Calculated properties

Co2Pd3GeSb (Fd-3m, No. 227); PBE; largest atomic spin magnetic moment: 1.210 μ_B
B2 CsCl; HSE06@PBE; calculated direct band gap: 6.493 eV [lab value: band gap 8.3 eV (CsCl type, mostly low-temperature values)]
AgCd2AlTe4 (Amm2, No. 38); r²SCAN; atomic volume: 33.0 Å³ per atom
Hf2CSi (R-3m, No. 166), under 8 GPa pressure; LDA; mean density of states in a window of roughly ±0.2 eV centred on E_F: 0.323 states/eV per atom
Cs2PdF6 (Fm-3m, No. 225), -2% [111] uniaxial strain; WC; calculated band gap: 2.17 eV
Li2I3 (R-3c, No. 167); PBEsol; mean density of states in a window of roughly ±0.2 eV centred on E_F: 0.976 states/eV per atom
3C-SiC (F-43m, No. 216); rev-vdW-DF2; longitudinal sound speed in the polycrystalline material: 12.09 km/s; transverse sound velocity v_t of the polycrystalline aggregate: 7.681 km/s; Debye temperature derived from elastic moduli: 1150 K [lab value: longitudinal speed of sound 11.2 km/s (cubic), Debye temperature 1200 K (3C); SiC (phase not stated): transverse speed of sound 7.5 km/s (ceramic, 298 K, hot-pressed)]
Ce2SnPbO6 (R3, No. 146), (0001) plane strained biaxially by +2%; PBEsol; energy difference ΔE with respect to the unstrained lattice: 5.629 meV per atom; avg. in-plane stress (+ = tension): 2.962 GPa
PbHgS2 (P3m1), on the lattice of PbCdS2; PBEsol; electron effective mass: 0.19 m0
NbAl (Cmmm, No. 65); PET-OMAD-S (machine-learned potential); atomic volume: 16.4 Å³ per atom
AlP, sheet; PET-OMat-S (machine-learned potential); lowest optical-branch frequency at the BZ center (negative for an imaginary mode): 85.71 1/cm
NaHMn2O5 (Cm, No. 8); PBE (remark: not the ground state); mean density of states in a window of roughly ±0.2 eV centred on E_F: 0.139 states/eV per atom; spin polarisation of the electronic states near the Fermi level: 88.34 %; largest atomic spin magnetic moment: 2.491 μ_B
MgHfS3 (P4mm, No. 99); PBEsol (remark: doubtful); electron effective mass: 0.35 m0
InGa2P3 (P3m1, No. 156); PBEsol; atomic volume: 21.8 Å³ per atom
Ta4GaTe4Se4 (F-43m, No. 216); PET-MAD-S 1.6 (machine-learned potential); atomic volume: 25.6 Å³ per atom [lab value: volume 24.51 Å³/atom (295 K, diffraction)]
willemite-II Si3N4; LDA; heat of formation: -1.42 eV per atom [lab value: Si3N4 (phase not stated): formation enthalpy -787.8 kJ/mol (298.15 K)]
Mn3Fe3GaBi (P-6m2, No. 187), -3% [0001] uniaxial strain; PBE; mean density of states in a window of roughly ±0.2 eV centred on E_F: 0.777 states/eV per atom; spin polarisation of the electronic states near the Fermi level: 21.06 %; largest atomic spin magnetic moment: 1.978 μ_B; energy difference ΔE with respect to the unstrained lattice: 7.953 meV per atom; σ_uniaxial (tensile > 0): -6.762 GPa
La2CdGe (Amm2), on the lattice of La2CdPb; PBE; average nearest-neighbour interatomic distance: 3.189 angstrom; mean bond length between the Ge site and its 9 nearest neighbours: 3.339 angstrom
ScTaO4 (I-4m2, No. 119); PBE; arithmetic mean of the Voigt and Reuss shear moduli: 56.36 GPa; VRH-averaged elastic modulus E: 152.1 GPa; C11: 372.8 GPa; C12: 95.86 GPa; C13: 116.4 GPa
ordered Cd0.5Zn0.5Se0.5Te0.5 (R3m, No. 160), (10-10)-plane biaxial strain: +2.4%, cell clamped out of plane; r²SCAN; calculated direct band gap: 0.226 eV
InGaSeTe (P-3m1); PBE+D3(BJ); heat of formation: -0.33 eV per atom
Sr2HfNbO6 (P4/mmm, No. 123); LDA; atomic volume: 13.1 Å³ per atom
YLuSi2O7 (C2, No. 5); PBEsol; harmonic mean of the directional hole effective masses: 2.573 m0; arithmetic mean of the Voigt and Reuss shear moduli: 62.33 GPa; VRH-averaged elastic modulus E: 164.0 GPa; VRH Poisson's ratio: 0.316; longitudinal sound speed in the polycrystalline material: 6.730 km/s
WO2Te (P4/mmm, No. 123); PET-OMat-S (machine-learned potential) (remark: without LO-TO splitting); highest phonon wavenumber at q = 0 (without LO–TO splitting): 683 1/cm
ordered Sc0.5In0.5N (R-3m, No. 166); LDA (remark: doubtful: it includes the strain energy of another functional's geometry); heat of formation: -1.14 eV per atom
Mn2GeMoO7 (Cm), -1% biaxial strain in the (001) plane; PBEsol; net magnetization: 0.91 μB/atom
CsRbBi2F8 (P2/m), +0.5% biaxial strain in the (010) plane; PBEsol (remark: doubtful); electron effective mass: 1.22 m0
BN, free-standing 2D crystal, ε = +2.4% along the shortest lattice translation, zero transverse strain; non-SCC DFTB+LJ (tight binding); energy difference ΔE with respect to the unstrained lattice: 13.89 meV per atom; σ_2D (uniaxial, tensile positive): 6.504 N/m
Sc6InN7 (Immm, No. 71), under 12 GPa pressure; PBEsol; calculated band gap: 0.22 eV
L12 FeNi3 (Pm-3m, No. 221); PET-OMat-S (machine-learned potential); atomic volume: 11.0 Å³ per atom [lab value: volume 11.14 Å³/atom (diffraction)]
Hf2WVO8 (C2/m, No. 12); PBEsol; net magnetization: 0.23 μB/atom
VF2 (P42/mnm), -0.5% biaxial strain in the (001) plane; r2SCAN0; calculated band gap: 4.29 eV